Computed values

Formula, Symmetry, Case, Functional, Result, experimental value
Bi2Te2S, -, nanosheet, PBE, lattice constant a 4.303 angstrom; average distance from each atom to its closest neighbor 2.994 angstrom; separation of the outermost nuclei along the surface normal 7.312 angstrom, -
InAu2, "P63/mmc, hexagonal", at p = 5 GPa, r2SCAN, lattice constant a 4.725 angstrom; c 5.700 angstrom; density 15.33 g/cm^3; average distance from each atom to its closest neighbor 2.769 angstrom; minimum distance from In to its nearest neighbors 2.728 angstrom; longest In bond length in the first coordination shell 3.078 angstrom, -
LaLuO3, P3m1, -, PBEsol, lattice constant a 3.748 angstrom; c 5.873 angstrom; density 8.412 g/cm^3; average distance from each atom to its closest neighbor 2.270 angstrom; minimum distance from La to its nearest neighbors 2.324 angstrom; longest La bond length in the first coordination shell 2.619 angstrom, -
MoTiN2, "P-6m2, hexagonal", -, PBE, lattice constant a 2.868 angstrom; c 5.582 angstrom; density 7.173 g/cm^3; average distance from each atom to its closest neighbor 2.156 angstrom; minimum distance from Mo to its nearest neighbors 2.146 angstrom; longest Mo bond length in the first coordination shell 2.146 angstrom, -
tetragonal perovskite SZO, -, -2% [110] uniaxial strain, PBE, lattice constant a 5.761 angstrom; c 8.435 angstrom; density 5.384 g/cm^3; average distance from each atom to its closest neighbor 2.197 angstrom; minimum distance from O to its nearest neighbors 2.077 angstrom; longest O bond length in the first coordination shell 2.115 angstrom, "unstrained SrZrO3 (tetragonal perovskite, I4/mcm): density = 5.3 g/cm³ (1173 K, theoretical density); unstrained SrZrO3 (tetragonal, I4/mcm): a = 5.85, c = 8.295 Å (high-temperature form, above 900 C)"
MoHfCN, "P-6, hexagonal", at p = 12 GPa, r2SCAN, lattice constant a 5.218 angstrom; c 5.798 angstrom; density 10.95 g/cm^3; average distance from each atom to its closest neighbor 2.075 angstrom; minimum distance from N to its nearest neighbors 2.093 angstrom; longest N bond length in the first coordination shell 2.180 angstrom, -
CrMo2W3N6, "C2/m, monoclinic", biaxially strained by -1.2% in the (001) plane, PBE, lattice constant a 12.17 angstrom; lattice parameter b 2.829 angstrom; c 7.527 angstrom; density 12.39 g/cm^3; average distance from each atom to its closest neighbor 2.124 angstrom; minimum distance from N to its nearest neighbors 2.085 angstrom, -
Zn9Co3Gd2, "Cmcm, orthorhombic", -, PBE+U, lattice constant a 12.53 angstrom; lattice parameter b 7.764 angstrom; c 9.207 angstrom, -
AuHf2, "I4/mmm, tetragonal", biaxially strained by +4.5% in the (001) plane, PBE, lattice constant a 3.392 angstrom; c 11.01 angstrom; density 14.53 g/cm^3; average distance from each atom to its closest neighbor 2.987 angstrom; minimum distance from Au to its nearest neighbors 2.987 angstrom; longest Au bond length in the first coordination shell 3.392 angstrom, "unstrained AuHf2 (C11b, I4/mmm): a = 3.231, c = 11.606 Å"
beta-gallium(II) sulfide, "P63/mmc, hexagonal", biaxially strained by -1.6% in the (0001) plane, PBE+D3(BJ), lattice constant a 3.531 angstrom; c 15.50 angstrom; density 4.038 g/cm^3; average distance from each atom to its closest neighbor 2.325 angstrom; minimum distance from S to its nearest neighbors 2.325 angstrom; longest S bond length in the first coordination shell 2.325 angstrom, "unstrained GaS (GaS type, P63/mmc): a = 3.586 Å; unstrained GaS (hexagonal, P63/mmc): density = 3.75 g/cm³"
MoCrN2, "Pmm2, orthorhombic", biaxially strained by -1% in the (001) plane, PBEsol, lattice constant a 2.678 angstrom; lattice parameter b 2.737 angstrom; c 4.789 angstrom; density 8.323 g/cm^3; average distance from each atom to its closest neighbor 2.063 angstrom; minimum distance from N to its nearest neighbors 2.046 angstrom, -
Sn2InAg9, "P-6m2, hexagonal", -, PBE, lattice constant a 3.097 angstrom; c 28.81 angstrom; density 9.180 g/cm^3; average distance from each atom to its closest neighbor 2.947 angstrom, -
AlSc3YN5, "Cm, monoclinic", biaxially strained by -0.5% in the (010) plane, PBEsol, lattice constant a 9.903 angstrom; lattice parameter b 4.542 angstrom; c 6.997 angstrom; density 4.731 g/cm^3; average distance from each atom to its closest neighbor 2.143 angstrom; minimum distance from N to its nearest neighbors 2.039 angstrom, -
ZrTiO4, Pmma, -3% biaxial strain in the (001) plane, PBEsol, lattice constant a 3.777 angstrom; lattice parameter b 3.763 angstrom; c 10.58 angstrom; density 4.484 g/cm^3; average distance from each atom to its closest neighbor 1.964 angstrom; minimum distance from Zr to its nearest neighbors 1.992 angstrom, "unstrained ZrTiO4 (orthorhombic, Pbcn): density = 5.15 g/cm³ (theoretical density from unit cell)"
TaTiBa2O6, "P4/mmm, tetragonal", -, PBEsol, lattice constant a 4.033 angstrom; c 8.074 angstrom; density 7.581 g/cm^3; average distance from each atom to its closest neighbor 2.165 angstrom; minimum distance from O to its nearest neighbors 2.002 angstrom; longest O bond length in the first coordination shell 2.034 angstrom, -
A7 antimony, -, biaxially strained by -2.4% in the (0001) plane, PBEsol, lattice constant a 4.221 angstrom; c 11.35 angstrom; density 6.928 g/cm^3; average distance from each atom to its closest neighbor 2.913 angstrom; minimum distance from Sb to its nearest neighbors 2.913 angstrom; longest Sb bond length in the first coordination shell 3.274 angstrom, "unstrained Sb (R-3m): density = 6.69 g/cm³ (300 K); unstrained Sb (arsenic structure, R-3m): a = 4.31, c = 11.279 Å (299 K, X-ray diffraction)"
CdMn2ZnTe4, R3m, +1.6% uniaxial strain along [11-20], PBE, lattice constant a 4.512 angstrom; c 43.90 angstrom; density 5.078 g/cm^3; average distance from each atom to its closest neighbor 2.735 angstrom; minimum distance from Zn to its nearest neighbors 2.686 angstrom; longest Zn bond length in the first coordination shell 2.755 angstrom, -
ordered CdTe0.75Se0.25, "P-43m, cubic", -, PBE, lattice constant a 6.515 angstrom; density 5.472 g/cm^3; average distance from each atom to its closest neighbor 2.774 angstrom, -
WAlGaO6, "P-421m, tetragonal", biaxially strained by +1% in the (001) plane, PBE, lattice constant a 4.633 angstrom; c 8.801 angstrom; density 6.618 g/cm^3; average distance from each atom to its closest neighbor 1.920 angstrom; minimum distance from Ga to its nearest neighbors 1.987 angstrom; longest Ga bond length in the first coordination shell 2.033 angstrom, -
Pb2SiN2Cl2, "C2/m, monoclinic", at p = 6 GPa, rVV10, lattice constant a 11.23 angstrom; lattice parameter b 3.663 angstrom; c 6.417 angstrom; density 6.840 g/cm^3; average distance from each atom to its closest neighbor 2.140 angstrom; minimum distance from N to its nearest neighbors 1.668 angstrom, -
PbMnPr, "Pnma, orthorhombic", -, PBE, lattice constant a 7.802 angstrom; lattice parameter b 4.812 angstrom; c 8.221 angstrom, -
NiK2As2, "Cmcm, orthorhombic", -, LDA, lattice constant a 6.379 angstrom; lattice parameter b 13.55 angstrom; c 5.611 angstrom; density 3.927 g/cm^3; average distance from each atom to its closest neighbor 2.672 angstrom, "a = 6.606, b = 13.867, c = 5.745 Å (diffraction, on the paper's own axes)"
Li2MnTa3O8, R3m, +2% uniaxial strain along [0001], PBEsol, lattice constant a 5.917 angstrom; c 15.83 angstrom; density 7.679 g/cm^3; average distance from each atom to its closest neighbor 2.005 angstrom; minimum distance from Ta to its nearest neighbors 2.025 angstrom; longest Ta bond length in the first coordination shell 2.137 angstrom, -
ZrTaSiGe, Pmm2, -0.5% biaxial strain in the (010) plane, PBEsol, lattice constant a 3.706 angstrom; lattice parameter b 7.678 angstrom; c 4.749 angstrom; density 9.165 g/cm^3; average distance from each atom to its closest neighbor 2.651 angstrom; minimum distance from Zr to its nearest neighbors 2.709 angstrom, -